Al1 Na1 Si1 in P4/nmm by PBEsol -> unit-cell parameter a 4.106 angstrom, length of lattice vector c 7.302 angstrom, calculated density 2.106 g/cm3, nearest-neighbor distance averaged over all atoms 2.745 angstrom [expt.: a = 4.125, c = 7.368 Å (tetragonal anti-PbFCl type, single crystal, single-crystal X-ray diffraction)]